Formula; Symmetry; System; experiment; Method; Remark; Calculated band gap Eg [eV]
zinc-blende manganese(II) selenide; -; -; MnSe (F-43m): band gap 3.4 eV (film); HSE06 hybrid DFT; -; 3.22
Ga₁₆Hf₃₂O; I-42m; non-spin-polarized; -; r2SCAN meta-GGA; -; 0.00
TbFeAl2; Cmcm; -; -; r2SCAN meta-GGA; 4f levels left out; 0.00
CALYO; I4mm; -; -; HSE06 hybrid DFT; -; 5.14
Br₂Cl₄KPbRbSn; P2₁/m; -; -; r2SCAN+rVV10; -; 3.46
HgSe₃TeZn₃; R3m; -; -; HSE06 with spin-orbit coupling; -; 1.23
HfO₁₂Sn₄Zr₃; P1; -; -; G0W0 with spin-orbit coupling; -; 3.33
Be₂CdSe₃; Fdd2; -; -; HSE06 hybrid DFT; -; 3.34
In₁₁MnO₄₈W₁₂; Cmmm; -; -; r2SCAN+U; -; 0.43
Ba3Ca4H12Cl2; P-6; -; -; HSE06 hybrid DFT; -; 4.17
C₅OTi₆; P4/mmm; -; -; GGA-PBEsol; -; 0.00
RbTiTe2; R-3m; -; -; r2SCAN+rVV10; -; 0.00